Simulation summary

We ran DFT-LDA on GeMo$_{2}$SnTe$_{6}$ (R3) (biaxial ε$_{∥}$ = -0.5%, (0001) plane) and found that its net spin moment is 0.00 Bohr magnetons per atom.
When Cd6GaBi (R-3m) is calculated with DFT (r2SCAN), the electronic density of states near the Fermi level (within about 0.2 eV) is 0.361 states/eV per atom.
We ran rVV10 on Pb$_{2}$Ge$_{2}$Se$_{3}$Te$_{3}$ (Cm) (biaxial ε$_{∥}$ = +3%, (001) plane) and found that its maximum first-shell Te–neighbour separation r$_{max}$ is 3.699 angstrom and its strain perpendicular to the (001) plane is -4.521 %.
We ran PBE+D3(BJ) on trigonal elemental selenium (biaxial ε$_{∥}$ = +0.8%, (0001) plane) and found that its electron effective mass m* is 0.11 m₀.
We ran DFT (PBEsol) on CoPtNi (P3m1) (+1.5% uniaxial strain along [11-20]) and found that its net spin moment is 0.89 Bohr magnetons per atom.
We ran PBE+D3(BJ) on ScB$_{7}$N$_{8}$ (Cm) and found that its unit-cell parameter a is 14.66 angstrom, its b-axis length is 2.569 angstrom, its length of lattice vector c is 8.657 angstrom, its mass per unit volume is 2.566 g/cc, its average nearest-neighbor distance is 1.478 angstrom and its lattice angle β of the conventional cell is 112.5 degrees.
We ran DFT (PBE) on fluorite terbium(IV) oxide and found that its calculated band-gap energy is 0.20 eV. As measured, TbO2 (Fm-3m) has an optical gap of 2.0 eV (for charge transfer from O 2p to Tb 4f, at an unstated temperature, by diffuse reflectance).
When BiSbSe$_{2}$ (P3m1) is calculated with PET-OMat-S+D3(BJ) (machine-learned potential), the lowest optical phonon frequency at Γ (imaginary shown as negative) is 18.36 cm-1.
When antifluorite magnesium methanide is calculated with AM05 (remark: without LO-TO splitting), the highest-frequency Γ mode without LO–TO splitting is 405 cm-1.
When BaCaRu2O6 (P4/mmm) is calculated with SevenNet-l3i5 (machine-learned potential), the mean atomic volume is 12.7 Å3/atom.
When NbScCS (R3m) (uniaxial strain ε = -0.8% along [0001]) is calculated with DFT (r2SCAN), the average transverse strain is 0.187 %.
When MoWO5 (I4mm) (at 3 GPa) is calculated with DFT (PBE), the electronic density of states near the Fermi level (within about 0.2 eV) is 0.400 states/eV per atom.
When 4H-carborundum (uniaxial strain ε = +0.8% along [1$\bar{1}$00]) is calculated with DFT (PBEsol), the mean atomic volume is 10.4 Å3/atom. Measurements on unstrained SiC (51-layer polytype, R3m) find a volume of 10.34 Å³/atom (diffraction).
When TiMg$_{2}$GeO$_{6}$ (R3) (at 5 GPa) is calculated with PET-OMat-S (machine-learned potential), the mean atomic volume is 10.0 Å3/atom.
When the Ba-Ag-Bi compound BaAgBi (P6$_{3}$/mmc) (at 0.5 GPa) is calculated with PET-OMat-S (machine-learned potential), the mean atomic volume is 33.7 Å3/atom. As measured, BaAgBi (P63/mmc) at ambient pressure has a volume of 32.39 Å³/atom (diffraction).
When hafnium zirconium titanium oxide (Hf$_{2}$ZrTiO$_{8}$) (Cm) (at 4 GPa) is calculated with hybrid DFT (HSE06), the calculated band-gap energy is 4.47 eV.